Hf2ZrS6 (C2/m, No. 12), -4.5% biaxial strain in (001), no Poisson relaxation | PBE0@PBE | calculated smallest direct gap: 1.936 eV
Hf2GeO6 (I4/mmm, No. 139), at 8 gigapascals | PBE (remark: doubtful: the gap is so narrow that the bands may be crossed or inverted) | calculated smallest direct gap: 0.660 eV
Sc2InN3 (I4/mmm, No. 139), biaxially strained by -1.5% in the (001) plane | GW (G₀W₀@PBEsol) | calculated smallest direct gap: 1.684 eV
TiO2 (Fm-3m), on the lattice of ZrO2 | PBEsol | calculated smallest direct gap: 1.450 eV [experiment: unstrained TiO2 (anatase, I41/amd): smallest direct gap = 3.98 eV (experiment quoted from earlier work)]
ordered Zn0.75Cd0.25Br2, freestanding sheet | LDA | calculated smallest direct gap: 3.240 eV
Cs2TlGaF6 (Fm-3m, No. 225) | PBE | calculated smallest direct gap: 5.090 eV
tetragonal rutile tin dioxide | HSE06 | calculated smallest direct gap: 2.356 eV [experiment: band gap = 3.8 eV (rutile, powder, UV-vis-NIR diffuse reflectance)]
strontium aluminum tantalate (Sr2AlTaO6) (P4/mmm, No. 123), constrained to the Sr2ScTaO6 lattice | r²SCAN+rVV10 | calculated smallest direct gap: 2.266 eV
ordered WS0.5Se1.5, freestanding sheet | HSE06 | calculated smallest direct gap: 2.036 eV
Sc4AlGaN6 (C2), on the lattice of Sc4AlInN6 | PBEsol | calculated smallest direct gap: 1.491 eV
wurtzite zinc sulphide, initial structure: wurtzite | PBEsol | calculated smallest direct gap: 2.163 eV [experiment: band gap = 3.91 eV (2H, 2 K, gap at Gamma)]
aluminium phosphate (AlPO4) (I-4, No. 82) | PBE+D3(BJ) | calculated smallest direct gap: 5.876 eV